PBE0@PBE run on CaBe2CS in P3m1, +3.6% biaxial strain in the (0001) plane finished: calculated smallest direct gap = 4.174 eV
PW91 run on Al2InSb2As in P3m1, trigonal finished: calculated E_gap = 0.00 eV
DFT-PBEsol run on PtZrSi in P4_222, tetragonal finished: volume per atom = 19.0 Å3/atom; vs experiment: PtZrSi (Pnma): volume 16.17 Å³/atom (295 K, diffraction)
r2SCAN+D3(BJ) run on Sn2S3Se in Cm, monoclinic, at 1.5 GPa finished: volume per atom = 22.8 Å3/atom
DFT-PBE run on PtHfSi2 in Pmn2_1, orthorhombic, -2.4% biaxial strain in the (001) plane finished: volume per atom = 15.4 Å3/atom
DFT-PBEsol run on Bi2Mg2Ca in P-3m1, trigonal finished: volume per atom = 29.5 Å3/atom; vs experiment: volume 29.76 Å³/atom (diffraction)
DFT-PBEsol run on V2NbTaN4 in Pmm2, orthorhombic, +3% biaxial strain in the (001) plane finished: average DOS within approximately ±0.2 eV of the Fermi level = 0.102 states/eV per atom, strain energy per atom = 39.81 meV/atom, average of the two in-plane principal stresses (tension taken as positive) = 21.40 GPa
DFT (LDA) run on Ti2CSi in Pmmn, orthorhombic finished: average DOS within approximately ±0.2 eV of the Fermi level = 0.406 states/eV per atom
rev-vdW-DF2 run on NbTa2HfO8 in Imm2, orthorhombic, -3% uniaxial strain along [010], other dimensions held finished: average DOS within approximately ±0.4 eV of the Fermi level = 0.346 states/eV per atom
MACE-MPA-0 (machine-learned potential) run on L12 trinickel silicide finished: G_VRH = 96.78 GPa, Hill Young's modulus E_H = 251.7 GPa, second-order elastic constant C11 = 292.1 GPa, second-order elastic constant C12 = 169.1 GPa, second-order elastic constant C44 = 131.2 GPa, ν (Hill average) = 0.300; vs experiment: Young's modulus 139.3 GPa
PBE+D3(BJ) run on GaIn2Se2S2 in P3m1, trigonal, at 2 GPa finished: average DOS within approximately ±0.2 eV of the Fermi level = 0.447 states/eV per atom
DFT-PBEsol run on Ga2In4N3As3 in Cm, monoclinic finished: crystal density = 6.178 g/cm³, avg. NN distance r_NN = 2.238 angstrom, lattice constant a = 17.07 angstrom, lattice parameter b = 3.862 angstrom, cell parameter along the c axis = 7.220 angstrom, β angle of the conventional unit cell = 102.2 degrees